Computed values

crystal, symmetry, case, experimental value, functional, remark, result
tetragonal Ag3SiTe4, No. 121, "Ga_Si, substitution level 1/5", -, vdW-DF2, doubtful: it includes the strain energy of another functional's geometry, energy of substitution -0.54 eV
rhombohedral ordered Cd0.25Hg0.75Se0.5Te0.5(11-20) slab, No. 160, 11.2 Å thick layer, -, BEEF-vdW, doubtful: it includes the strain energy of another functional's geometry, E_surf 0.17 J/m2
BaSi2, Pnma, "Pd substituting for Si (site 3 of 3), 1 in 16", -, PBEsol, -, energy of substitution 0.56 eV
Ba2Ca2Sn2AsP3, Cm, -, -, LDA, doubtful: it includes the strain energy of another functional's geometry, mixing enthalpy with respect to Cmc21 BaCaSnAs2 and Cmc21 BaCaSnP2 6.929 meV per atom
monoclinic Hf4Nb2C3N3, No. 10, "V_Nb (q = 0) (next to 4 C and 2 N), 24-atom host supercell", -, r2SCAN+SOC, -, density of states within about 0.4 eV of the Fermi energy 0.201 states/eV per atom
tetragonal VB, No. 141, -, "VB (Cmcm): volume = 9.16 Å³/atom (295 K, diffraction)", MACE-MPA-0 (machine-learned potential), -, average volume per atom 9.1 Å³ per atom
cubic SrTiO3, -, "Ir_Sr, substitution level 1/8", undoped SrTiO3 (Pm-3m): band gap = 3.2 eV (bulk), r2SCAN+rVV10, doubtful: the cell's symmetry or starting geometry may have kept it from a lower structure, theoretical largest energy gap near the Fermi level 1.189 eV; theoretical occupied-unoccupied gap 1.189 eV
orthorhombic RaAg2SnSe4, No. 23, "Se_Sn (q = 0), 32-atom host supercell", -, r2SCAN, -, mean radial displacement of the defect's first coordination shell (positive outward) 0.009 angstrom; maximum host-atom displacement Δr_max 0.031 angstrom
tetragonal Co4Ni5(100) slab, No. 139, 11.0 Å thick layer, -, LDA, -, theoretical electronic band gap 0.00 eV
monoclinic Ge5Si7, No. 3, "Ge_i (q = 0), 48-atom cell, Ge-rich growth conditions", -, PBEsol, -, energy of formation 3.36 eV
orthorhombic IrAsTe, No. 31, -, -, LDA, -, theoretical electronic band gap 0.00 eV
trigonal MgYAl4(10-10) slab, No. 164, 9.5 Å thick layer, -, r2SCAN+rVV10+SOC, -, work function Φ 3.48 eV